Ba2NiOsO6 (P-3m1): calculated and measured properties

### Lattice constant c
| source | value | notes |
|---|---|---|
| measured | 14.076 Å | diffraction |
| PBE+U | 14.23 Å | calculated |